First-principles data

Crystal, Symmetry, System, Theory, Remark, Result, measured
CdGa4Bi4Te, R3m, -, optB88-vdW, -, formation enthalpy -0.1 eV/atom, -
Cd3Mg2Se2Te3, R3m, -, r2SCAN, -, effective mass of electrons 0.14 m_e, -
Ti2Bi5Se12, C2/m, -, rVV10, doubtful: it includes the strain energy of another functional's geometry, formation enthalpy -0.5 eV/atom, -
Cs3HF2, P-3m1, -, r2SCAN, -, maximum phonon frequency at Γ (simulation cell) 687.6 cm-1, -
hcp Co, -, -1% strain applied along the [1-100] axis, EAM (force field), without LO-TO splitting, ω_max(Γ) 360 cm-1, -
Zr2NbAuN, P4/mmm, -, MACE-MPA-0 (machine-learned potential), -, isotropic shear modulus μ (Hill approximation) 63.96 GPa; Young's modulus (Voigt–Reuss–Hill average) 169.6 GPa; single-crystal elastic constant C11 259.5 GPa; single-crystal elastic constant C12 91.02 GPa; single-crystal elastic constant C13 117.1 GPa; single-crystal elastic constant C33 298.9 GPa, -
K2BaCdBiSb, I212121, -, PBE0, -, average volume per atom 41 A^3/atom, -
Ba2AlTaO6, Fm-3m, -, MACE-MPA-0 (machine-learned potential), without LO-TO splitting, ω_max(Γ) 742 cm-1, -
Hf2Zr2Se3S2Te3, Pm, -, r²SCAN+D3(BJ), -, calculated density 6.210 g/cm3; mean distance to the closest neighbouring atom 2.682 Å; unit cell dimension a 6.513 Å; b 3.802 Å; unit-cell edge length c 13.21 Å; conventional unit-cell parameter β 90.75 °, -
HgZn5Te6, C222, -, Stillinger-Weber (force field), -, average volume per atom 29 A^3/atom, -
FeCoPt2, P4/mmm, -, PBEsol+DMFT, -, calculated E_g 0.0 eV, -
Zn4S2SeTe, I-42m, -, r²SCAN+rVV10, -, formation enthalpy -0.8 eV/atom, -
Sc2B2O4SeS, Cm, on the lattice of Y2B2O4SeS, DD-PBE0+SOC, -, calculated E_g 3.5 eV, -
SrFe2S4, I4/m, -, MS-PBEl, doubtful, harmonic mean of the directional hole effective masses 1.380 m_e, -
Ga2PN, P4/mmm, "+2.4% biaxial strain in the (001) plane, other dimensions held", r2SCAN, -, mean distance to the closest neighbouring atom 2.364 Å; shortest bond length from P to its first coordination sphere 2.364 Å; maximum distance from P to its first-shell neighbors 2.430 Å, -
InP, -, (110)-plane biaxial strain: -1%, CHGNet 0.3.0 (machine-learned potential), without LO-TO splitting, ω_max(Γ) 213 cm-1, "unstrained InP (zinc blende (B3), F-43m): highest zone-centre phonon = 306.9 cm⁻¹ (confocal micro-Raman)"
CoPtNiAl3, P4mm, -, LDA, -, DOS within ~0.2 eV of E_F 0.475 states/eV per atom, -
In2Ga3Ge, Pm, -, MACE-MPA-0 (machine-learned potential), doubtful: the cell and its end members may not have kept one structure, enthalpy of mixing ΔH_mix from the I4/mmm end members InGa2 and InGe2 1.309 meV/atom, -
ZrPdTe4, P-3m1, -, WC, -, DOS within ~0.2 eV of E_F 0.359 states/eV per atom, -
CaAlLaGa, F-43m, -, HSE06, -, calculated E_g 0.0 eV, -
AgCuHgSiS4, I-4, -, PET-MAD-S 1.6 (machine-learned potential), -, average volume per atom 21 A^3/atom, -
CaSnO2S, P4mm, -, LDA, doubtful, harmonic mean of the directional hole effective masses 1.138 m_e, -
Zn2WMoN4, P-6m2, -, r²SCAN-L, -, effective mass of electrons 0.51 m_e, -
BaAg2GeS2Te2, C2, -, r²SCAN+SOC, -, average volume per atom 28 A^3/atom, -
In4Al3Sb4As3, R3m, -, MS-B86bl, doubtful: it includes the strain energy of another functional's geometry, formation enthalpy -0.2 eV/atom, -
PtNi3Ge2, P4mm, -, PET-OMat-S (machine-learned potential), -, bulk modulus 173 GPa, -
SrPdH4, Immm, -, vdW-DF2, -, formation enthalpy -0.4 eV/atom, -
YAu2Al, Fm-3m, -, PET-OMat-S (machine-learned potential), -, formation enthalpy -0.7 eV/atom, -
K2MoO2S2, C2/c, -, PBEsol, -, softest optical mode frequency at q = 0 (negative if unstable) 39.66 cm-1, -
Na2Mg2AsSb, P4mm, -, optPBE-vdW, -, formation enthalpy -0.6 eV/atom, -
GaAs2, Pa-3, -, PET-OMAD-S (machine-learned potential), -, bulk modulus 66 GPa, -
Au2AgZn, P4/mmm, at 6 GPa, vdW-DF2, -, DOS within ~0.2 eV of E_F 0.284 states/eV per atom; Fermi velocity averaged over the Fermi surface 10.75 10⁵ m/s, -